Task: estimate the DFT (PBEsol) result for AgPbBr3 (Pm) (+2.4% biaxial strain in the (001) plane).
Answer: V/N 36.1 Å³/atom

Task: estimate the DFT (PBEsol) result for BaTiTa2O8 (C2/m) (on the lattice of BaTiV2O8).
Answer: computed E_gap 2.99 eV

Q: What does PET-OMAD-S (machine-learned potential) give for tetragonal CuSrO2 (-0.8% (001) biaxial strain)?
A: The softest optical mode frequency at q = 0 (negative if unstable) is 147.6 cm⁻¹.

Q: What does MGGAC give for cubic Zn3BeS4 (P-43m, cubic)?
A: The harmonic average of the effective mass of holes over crystal directions is 0.521 m_0.

Q: What does r2SCAN meta-GGA give for tetragonal GaCuSiSe4 (I-4, tetragonal)?
A: The ε(0) is 9.8.

Task: estimate the r²SCAN+SOC result for monoclinic Cs3Fr3H2Cl4 (C2/m, monoclinic).
Answer: computed E_gap 3.27 eV

Q: What does TM give for GaAlBAs3 (P3m1) (at 5 GPa) (remark: doubtful: the cell isn't fully relaxed)?
A: The V/N is 18.5 Å³/atom.

Q: What does GW (G₀W₀@HSE06) give for tetragonal Cu2MgGeSe4 (I-42m, tetragonal) (-3% uniaxial strain parallel to [001])?
A: The computed E_gap is 1.32 eV.

Q: What does r2SCAN meta-GGA give for tetragonal Zn2CdMg2Se5 (I-4m2, tetragonal)?
A: The mass per unit volume is 4.506 g/cm^3, the average nearest-neighbor distance is 2.518 Å, the a-axis length is 4.138 Å, the c is 29.55 Å and the average distance from the Se site to its 4 nearest neighbors is 2.544 Å.

Q: What does HSE06 hybrid DFT give for monoclinic Zn10PtPd (C2/m, monoclinic)?
A: The DOS within ~0.4 eV of EF is 0.210 states/eV per atom and the frequency of the highest optical mode at Γ in the computed cell is 207.5 cm⁻¹.

Task: estimate the r2SCAN meta-GGA result for CaCuAs (P63/mmc).
Answer: a-axis length 4.157 Å, c 7.949 Å, mass per unit volume 4.984 g/cm^3 and average nearest-neighbor distance 2.639 Å
In the lab, it shows a = 4.188 Å (powder XRD).

Task: estimate the DFT (PBEsol) result for monoclinic HgPdTl2Cl6 (C2/m, monoclinic) (remark: without LO-TO splitting).
Answer: highest Γ-point phonon frequency 352 cm⁻¹

Q: What does r²SCAN+rVV10 give for monoclinic Pt2SnHfSe8 (P2/m, monoclinic) (remark: without LO-TO splitting)?
A: The highest Γ-point phonon frequency is 242 cm⁻¹.

Task: estimate the DFT (PBEsol) result for orthorhombic MoTiN2 (Amm2, orthorhombic).
Answer: enthalpy of formation -1.25 eV per atom

Task: estimate the PET-OMAD-S (machine-learned potential) result for monoclinic ZnCdBeS3 (Cm, monoclinic).
Answer: frequency of the highest optical mode at Γ in the computed cell 596.1 cm⁻¹

Q: What does r2SCAN meta-GGA give for rhombohedral Cd4HgSeTe4 (R3m, rhombohedral) (+1.5% (0001) biaxial strain)?
A: The perpendicular strain ε⊥ along the (0001) normal is -1.216 %.